DFT results

Crystal; Symmetry; Case; Method; Remark; Result; measured
orthorhombic K₂SiP₂; Ibam; substitutional Ge impurity at the Si site, 1-in-6 replacement; DD-PBE0; -; "computed largest energy gap near the Fermi level 2.333 eV; computed energy gap between occupied and unoccupied states 2.333 eV"; -
trigonal Hf₂PtS₄Se₂; P3m1; -; TASK; -; "computed largest energy gap near the Fermi level 1.018 eV; computed energy gap between occupied and unoccupied states 1.018 eV"; -
alpha-Li₂O; -; -; PBEsol+SOC; -; "computed largest energy gap near the Fermi level 4.846 eV; computed energy gap between occupied and unoccupied states 4.846 eV"; optical gap = 6.6 eV (optical absorption)
triclinic Na₂BSO₄F₃; P-1; substitutional N impurity at the O site (site 2 of 4), 12.5% N substitution; r2SCAN+D3(BJ); -; "computed largest energy gap near the Fermi level 3.982 eV; computed energy gap between occupied and unoccupied states 1.869 eV"; -
trigonal Cd₄AlZn₇S₁₂; P3m1; long dopant–dopant distance; DFT (LDA); -; "computed largest energy gap near the Fermi level 1.220 eV; computed energy gap between occupied and unoccupied states 0.000 eV"; -
fergusonite LuNbO₄; -; substitutional Br impurity at the O site (4-fold site), 1-in-16 replacement; r2SCAN+D3(BJ)-ATM; -; "computed largest energy gap near the Fermi level 2.998 eV; computed energy gap between occupied and unoccupied states 0.552 eV"; -
monoclinic ScIn₂AlO₆; C2/m; substitutional Lu impurity at the Sc site, 1-in-4 replacement; DFT-HSE06; -; "computed largest energy gap near the Fermi level 3.132 eV; computed energy gap between occupied and unoccupied states 3.132 eV"; -
BaScAsO5; C2/c; -; r2SCAN+D3(BJ)-ATM; -; "computed largest energy gap near the Fermi level 3.630 eV; computed energy gap between occupied and unoccupied states 3.630 eV"; -
PdZnF6; R-3; Cd substituting for Zn, 1 in 4; PBEsol+U; -; "computed largest energy gap near the Fermi level 1.531 eV; computed energy gap between occupied and unoccupied states 1.531 eV"; -
β-Y₂Si₂O₇; -; substitutional Ta impurity at the Y site, 1-in-6 replacement; HSEsol; -; "computed largest energy gap near the Fermi level 4.625 eV; computed energy gap between occupied and unoccupied states 1.577 eV; cell spin magnetic moment 2 μ_B; maximum local spin moment 1.010 μ_B"; -
rhombohedral BaCoSe₂O₈; R-3; substitutional N impurity at the O site (4-fold site), 1-in-24 replacement; DFT-HSE06; doubtful; computed largest energy gap near the Fermi level 1.744 eV; -
rhombohedral RbK₂Ag₃Sb₂; R-3m; substitutional Au impurity at the Ag site, 1-in-12 replacement; DFT-r2SCAN; -; "computed largest energy gap near the Fermi level 1.391 eV; computed energy gap between occupied and unoccupied states 1.391 eV"; -
monoclinic Ag₂Te₃Mo₃O₁₆; C2; neutral O vacancy (site 4 of 8), cell size N_atoms = 24; DD-r2SCANH; -; "computed largest energy gap near the Fermi level 2.783 eV; computed energy gap between occupied and unoccupied states 2.783 eV"; undoped Ag2Te3Mo3O16 (C2): band gap = 2.85 eV
monoclinic K₃NaCu₂P₂; Pm; substitutional Rb impurity at the K site (site 2 of 3), 1-in-12 replacement; HSEsol; -; "computed largest energy gap near the Fermi level 1.624 eV; computed energy gap between occupied and unoccupied states 1.624 eV"; -
rhombohedral Sc₇NiI₁₂; R-3; neutral I vacancy (site 1 of 2), cell size N_atoms = 40; DFT-r2SCAN; -; "computed largest energy gap near the Fermi level 0.352 eV; computed energy gap between occupied and unoccupied states 0.153 eV"; -
In4GaP4As; I-4m2; neutral In vacancy (next to 4 P), 30-atom cell; DD-RSH-CAM; doubtful: the moment doesn't fit the electron count, so bands are partly filled on this k-mesh; "computed largest energy gap near the Fermi level 0.218 eV; computed energy gap between occupied and unoccupied states 0.000 eV; cell spin magnetic moment 2 μ_B; maximum local spin moment 0.419 μ_B"; -
orthorhombic Sr₂CdO₃; Imm2; neutral Cd vacancy, cell size N_atoms = 30; DFT-HSE06; -; "computed largest energy gap near the Fermi level 2.588 eV; computed energy gap between occupied and unoccupied states 0.463 eV; cell spin magnetic moment 2 μ_B; maximum local spin moment 0.267 μ_B"; -
monoclinic wolframite-type CuWO₄; P2/c; -; DFT-HSE06; "not the ground state; doubtful"; computed largest energy gap near the Fermi level 3.069 eV; CuWO4 (triclinic, wolframite-related, P-1): band gap = 2.3 eV (300 K, optical absorption)
InGa₂Te₃; -; atomically thin sheet; DFT-HSE06; -; "computed largest energy gap near the Fermi level 2.208 eV; computed energy gap between occupied and unoccupied states 2.208 eV"; -
CsLaCdTe3; Cmcm; neutral Te vacancy (5-fold site), 36-atom cell; WC; -; "computed largest energy gap near the Fermi level 1.376 eV; computed energy gap between occupied and unoccupied states 1.376 eV"; -
trigonal CaPb₂Te₃; P-3m1; -; DFT-HSE06; -; "computed largest energy gap near the Fermi level 1.637 eV; computed energy gap between occupied and unoccupied states 1.637 eV"; -
monoclinic Ac₂CoSnO₆; C2/m; -; r2SCAN+rVV10; not the ground state; "computed largest energy gap near the Fermi level 1.426 eV; computed energy gap between occupied and unoccupied states 1.426 eV"; -
MgO; -; substitutional Pb impurity at the Mg site, 1-in-27 replacement; DD-RSH-CAM; -; "computed largest energy gap near the Fermi level 5.460 eV; computed energy gap between occupied and unoccupied states 5.460 eV"; undoped MgO (Fm-3m): band gap = 7.8 eV
tetragonal Cs₃CdBr₅; I4/mcm; -; PBEsol+D3(BJ); -; "computed largest energy gap near the Fermi level 3.039 eV; computed energy gap between occupied and unoccupied states 3.039 eV"; -